We ran r2SCAN+rVV10 on ilmenite-type NiMnO₃ and found that its largest atomic moment is 2.41 μB, its magnetisation is 0.25 T and its lead of parallel spins over the best other order is -120 meV per magnetic atom. Experiment gives it an ordered moment of 2.2 μB (for Mn, neutron diffraction) and a saturation magnetisation of 0.126 T (ilmenite, 298 K). We ran DFT (r2SCAN) on AlB2-type CrB2 (P6/mmm) and found that its largest atomic moment is 1.91 μB, its magnetisation is 0.00 T, its size of the spin polarisation at Fermi level is 0.0 % and its lead of parallel spins over the best other order is -28 meV per magnetic atom. When it is measured, the ordered moment is 0.5 μB (hexagonal C32 (AlB2-type), single crystal, for Cr, neutron scattering). When ScBeC (P4/nmm) is calculated with DFT (r2SCAN), the largest atomic moment is 0.19 μB, the magnetisation is 0.00 T and the size of the spin polarisation at Fermi level is 0.0 %. When URu2B2C (I4/mmm) is calculated with DFT (r2SCAN), the largest atomic moment is 1.86 μB, the magnetisation is 0.20 T, the size of the spin polarisation at Fermi level is 37 % and the lead of parallel spins over the best other order is 44 meV per magnetic atom.